Computed values

## Ba2AsO (space group C2/m)
r²SCAN results
computed lowest direct bandgap: 0.34 eV

## ThClF3 (space group R-3m)
HSE results
computed lowest direct bandgap: 5.82 eV
mass per unit volume: 6.02 g/cm^3
energy relative to the most stable decomposition products: 102 meV/atom

## rubidium tetrafluoroaurate (space group I4/mcm)
HSE results
computed lowest direct bandgap: 4.74 eV

## Tl5Te2I (space group I4/mcm)
HSE results
computed lowest direct bandgap: 0.71 eV

## SrSiAs2 (space group I-42d)
r²SCANh results
computed lowest direct bandgap: 1.84 eV
mass per unit volume: 4.34 g/cm^3
energy relative to the most stable decomposition products: 31 meV/atom

## SrCu2SnSe4 (space group Ama2)
r²SCAN+rVV10 results
computed lowest direct bandgap: 0.74 eV

## RhTaO4 (space group Cmmm)
HSE results
computed lowest direct bandgap: 1.21 eV

## NbRhSn (space group F-43m)
HSE results
computed lowest direct bandgap: 1.55 eV

## RbCrZrF7 (space group Cmcm)
r²SCAN+U results
computed lowest direct bandgap: 2.01 eV

## Ag2AuI3 (space group Cmc2_1)
HSE results
computed lowest direct bandgap: 2.72 eV

## LiNbI2Br4 (space group C2)
HSEsol results
computed lowest direct bandgap: 1.61 eV
mass per unit volume: 4.24 g/cm^3
energy relative to the most stable decomposition products: 22 meV/atom

## LiZnSb (space group P63mc)
GGA-PBE results
computed lowest direct bandgap: 0.45 eV

## K3LiIrO4 (space group C2/c)
r²SCAN results
computed lowest direct bandgap: 1.22 eV

## Ra2AcSbO6 (space group R-3)
HSE results
computed lowest direct bandgap: 5.14 eV

## K2ReN3 (space group Cmcm)
HSE results
computed lowest direct bandgap: 1.39 eV

## NaMgNbO4 (space group Imma)
HSE results
computed lowest direct bandgap: 4.30 eV

## CsAs2F7 (space group C2/m)
HSE results
computed lowest direct bandgap: 6.23 eV

## RbRhF4 (space group C2/c)
HSE results
computed lowest direct bandgap: 3.04 eV

## Ba2BiNbO6 (space group R3)
GGA-PBE results
computed lowest direct bandgap: 2.34 eV
measured: Ba2BiNbO6 (double perovskite, R-3): smallest direct gap = 3.24 eV (film, UV-vis transmission and reflection)

## ordered LiGa0.4Al0.6O2 (space group C2/m)
HSE results
computed lowest direct bandgap: 7.08 eV

## Cs3Cu2AuSb2 (space group C2/m)
r²SCAN results
computed lowest direct bandgap: 1.55 eV

## Cs5S2Cl (space group Pna2_1)
r²SCAN+rVV10 results
computed lowest direct bandgap: 2.27 eV

## ordered KIn0.5Al0.5Se2 (space group I-4)
HSE results
computed lowest direct bandgap: 2.89 eV

## Sr2CrWO6 (space group I4/m)
r²SCAN+U+rVV10 results
computed lowest direct bandgap: 0.26 eV

## Be2B2PN5 (space group C2)
HSE results
computed lowest direct bandgap: 5.23 eV

## strontium orthoplumbate (space group Pbam)
HSE results
computed lowest direct bandgap: 2.82 eV
computed band gap including spin-orbit coupling: 2.63 eV
measured: optical gap = 1.75 eV (roughly, at room temperature, by diffuse reflectance, on a powder)

## cubic K2TeCl6 (space group Fm-3m)
HSE results
computed lowest direct bandgap: 3.42 eV

## K4MgSb2 (space group R-3m)
HSE results
computed lowest direct bandgap: 1.22 eV
mass per unit volume: 2.19 g/cm^3

## K2MgSnSe4 (space group I-42m)
HSEsol results
computed lowest direct bandgap: 2.97 eV
mass per unit volume: 4.08 g/cm^3
energy relative to the most stable decomposition products: -15 meV/atom

## LaCrIrO6 (space group P312)
r²SCAN+U results
computed lowest direct bandgap: 0.64 eV

## Na2Be4SiP2 (space group I4/mmm)
HSE results
computed lowest direct bandgap: 0.65 eV

## AgBr2 (space group P-1)
HSEsol results
computed lowest direct bandgap: 1.73 eV
mass per unit volume: 5.18 g/cm^3
energy relative to the most stable decomposition products: 19 meV/atom